Within HSE06, ZnAlON (space group P3m1, #156) (temperature: 300, grain: 20) is found to have a HSE06 lattice thermal conductivity κ_lat in the c direction at room temperature from the phonon Boltzmann equation of 47.18 W m⁻¹ K⁻¹.
Be₂TeSe (space group I4̄2d, #122) (temperature: 300) was studied in HSE06, where its HSE06 lattice thermal conductivity κ_lat in the c direction at room temperature from the phonon Boltzmann equation equals 47.53 W m⁻¹ K⁻¹.
Cu₂MgGeTe₄ (space group I4̄2m, #121) (temperature: 300) was studied in HSE06, where its HSE06 lattice thermal conductivity κ_lat in the c direction at room temperature from the phonon Boltzmann equation equals 4.90 W m⁻¹ K⁻¹.
Within HSE06, MgSi₁₀C₁₀ (space group P3m1, #156) (temperature: 300) is found to have a HSE06 lattice thermal conductivity κ_lat in the c direction at room temperature from the phonon Boltzmann equation of 49.34 W m⁻¹ K⁻¹.
Within HSE06, TlAgS2 (space group I-42d) (temperature: 300) is found to have a HSE06 lattice thermal conductivity κ_lat in the c direction at room temperature from the phonon Boltzmann equation of 2.44 W m⁻¹ K⁻¹.
Within HSE06, cubic KTaO₃ (temperature: 300) is found to have a HSE06 lattice thermal conductivity κ_lat in the c direction at room temperature from the phonon Boltzmann equation of 6.57 W m⁻¹ K⁻¹. Measurements on it find a thermal conductivity of 13.1 W/(m K) (300 K).
Within HSE06, SnSi4 (space group R-3m) (temperature: 300) is found to have a HSE06 lattice thermal conductivity κ_lat in the c direction at room temperature from the phonon Boltzmann equation of 19.03 W m⁻¹ K⁻¹.
Within HSE06, GaAl₄P₅ (space group Cmc2₁, #36) (temperature: 300, grain: 20) is found to have a HSE06 lattice thermal conductivity κ_lat in the c direction at room temperature from the phonon Boltzmann equation of 45.37 W m⁻¹ K⁻¹.
K₄Ca(CN₂)₃ (space group R3̄m, #166) (temperature: 300) was studied in HSE06, where its HSE06 lattice thermal conductivity κ_lat in the c direction at room temperature from the phonon Boltzmann equation equals 1.17 W m⁻¹ K⁻¹.
Within HSE06+D3, NbReS₄ (space group Pmma, #51) (temperature: 300) is found to have a HSE06 lattice thermal conductivity κ_lat in the c direction at room temperature from the phonon Boltzmann equation of 78.32 W m⁻¹ K⁻¹.
Au₃Ge₂Si₃P₆ (space group I4̄3m, #217) (temperature: 300) was studied in HSE06, where its HSE06 lattice thermal conductivity κ_lat in the c direction at room temperature from the phonon Boltzmann equation equals 0.50 W m⁻¹ K⁻¹.
Within HSE06, Be₅Si₂N₆ (space group Pmm2, #25) (temperature: 300) is found to have a HSE06 lattice thermal conductivity κ_lat in the c direction at room temperature from the phonon Boltzmann equation of 68.79 W m⁻¹ K⁻¹.
Within HSE06, LiLuF4 (space group I41/a) (temperature: 300) is found to have a HSE06 lattice thermal conductivity κ_lat in the c direction at room temperature from the phonon Boltzmann equation of 5.45 W m⁻¹ K⁻¹. Experiment gives LiLuF4 (I41/a) a thermal conductivity of 6.3 W/(m K) (scheelite, single crystal, along c, undoped).
Within HSE06, CuAu-ordered GaAlN₂ (space group P4̄m2, #115) (temperature: 300, grain: 20) is found to have a HSE06 lattice thermal conductivity κ_lat in the c direction at room temperature from the phonon Boltzmann equation of 122.88 W m⁻¹ K⁻¹.